First-principles data

| Formula | Space group | System | Method | Remark | Result | observed |
|---|---|---|---|---|---|---|
| TiCoGa5 | P4/mmm | +1% [001] uniaxial strain | GGA-PBE | - | volume per atom 15.5 Å3/atom | - |
| hafnium pyrovanadate (HfV2O7) | Pa-3 | - | GGA-PBEsol | - | computed band gap 2.60 eV | - |
| TaW4Nb3 | Cmmm | strained +2.25% in shear between [001] and [010] | GGA-PBEsol | - | computed band gap 0.00 eV | - |
| InAlNSb | P3m1 | +2% [0001] uniaxial strain | GGA-PBE | - | density of states within about 0.2 eV of the Fermi energy 0.245 states/eV per atom; applied uniaxial stress (σ > 0 for tension) 2.169 GPa | - |
| FeCo2Ni4 | R-3m | - | PW91 | - | density of states within about 0.2 eV of the Fermi energy 1.077 states/eV per atom; spin polarization near the Fermi level -66.80 %; maximum spin magnetic moment on a single atom 2.424 Bohr magnetons | - |
| wurtzite magnesium telluride | - | - | rSCAN | - | conduction-band effective mass 0.19 m_e | - |
| MgPd6Au | P4/mmm | - | rSCAN | doubtful: it includes the strain energy of another functional's geometry | formation energy from the elements -0.27 eV per atom | - |
| rutile FeF2 | P42/mnm | - | GGA-PBE | - | polycrystalline shear wave velocity 2.759 km/s; θD from elastic constants 398.0 K | Debye temperature 298 K (powder, bulk sample, from Mössbauer data, Mössbauer spectroscopy) |
| InGa2AlO6 | R3 | -2.25% [1-100] uniaxial strain | SevenNet-0 (machine-learned potential) | - | strain energy 3.810 meV per atom; applied uniaxial stress (σ > 0 for tension) -5.207 GPa | - |
| indium antimonide-I | - | +1% (111) biaxial strain | PET-OMat-S (machine-learned potential) | - | strain energy 1.616 meV per atom; average in-plane normal stress (+ tensile, − compressive) 0.685 GPa | - |
| HfTaTi2Si4 | Pmmm | - | PET-OMat-S (machine-learned potential) | without LO-TO splitting | top zone-centre optical mode 378 cm-1 | - |
| SnSe2 | - | sheet, +2.4% uniaxial strain in its plane, at right angles to a shortest lattice vector, other dimensions held | PET-OMat-S (machine-learned potential) | - | strain energy 4.218 meV per atom; uniaxial stress as force per unit width (positive for tension) 1.264 N/m | - |
| Ge3Si3N8 | Imm2 | +1.5% [100] uniaxial strain | GGA-PBE | - | a-axis lattice constant 5.768 Å; b-axis length 5.711 Å; lattice parameter c 8.003 Å; ρ_calc 5.218 g/cc; avg. NN distance rNN 1.875 Å; shortest bond length from N to its first coordination sphere 1.818 Å | - |
| MnFeB2 | Pmc21 | - | GGA-PBE | - | net spin moment 0.80 μB per atom | MnFeB2 (alloy, Pnma): saturation moment per atom 0.6816 μB (magnetometry) |
| AuHgGe8 | C222 | - | SevenNet-l3i5 (machine-learned potential) | - | lowest zone-center optical phonon frequency (negative if imaginary) 24.73 cm-1 | - |
| AuAg2CuIn12 | Pmm2 | +1.6% (100) biaxial strain | r²SCAN | - | density of states within about 0.4 eV of the Fermi energy 0.338 states/eV per atom; average in-plane normal stress (+ tensile, − compressive) 1.084 GPa | - |